r2SCAN with the gap of PBE0, with independent particles predicts that double perovskite LiLa2TaO6 (gap: own) has a highest principal long-wave refractive index of 2.01 and an energy of the single oscillator that stands for its dispersion of 10.6 eV.

the Boltzmann equation for a metal (r2SCAN, scaled by Ziman's formula, with PBEsol's spin-orbit correction) gives Sc6Sb5Se (C2/m, no. 12) a phonon-limited resistivity at 77 K by Ziman's formula in r2SCAN, with any correction for spin-orbit coupling of 2.73 μΩ cm.

r2SCAN predicts that In8As7P (F-43m, no. 216) has an electron-phonon coupling λ with 0.1 electrons per atom in r2SCAN of 0.50, a logarithmic mean energy of the phonons that couple with 0.1 electrons per atom in r2SCAN of 7.5 meV, a superconducting temperature by anisotropic theory with 0.1 electrons per atom in r2SCAN of 1.0 K and a superconducting temperature with 0.1 electrons per atom in r2SCAN of 0.9 K.

vdW-DF-cx predicts that NaLiTe (Pnma, no. 62) has a volume of 25 Å³ per atom. In the lab, it shows a volume of 25.07 Å³/atom (diffraction).

r2SCAN with independent particles and HSE06's gap predicts that Ga2Al4O9 (P-3c1, no. 165) has a Abbe number of 75.6, a spread of the onset of absorption between polarisations of 0.06 eV, an electronic permittivity by independent particles of 3.15, a limiting solar efficiency of a film 500 nm thick of 0.0 % and an absorption coefficient at 589 nm of 0.00 per μm.

an optimally tuned hybrid with spin-orbit coupling gives GaSiTe (R-3m, no. 166) a calculated band gap of 1.3 eV.

Meep, on r2SCAN predicts that LiMgNi2Ga2 (P-3m1, no. 164) has a wire-grid extinction ratio at 248 nm of 27.9 dB and a wire-grid transmittance at 248 nm of 48 %.

r2SCAN predicts that Lu2Mo2C3 (C2/m, no. 12) has a shear modulus of 95 GPa and a Young's modulus of 241 GPa.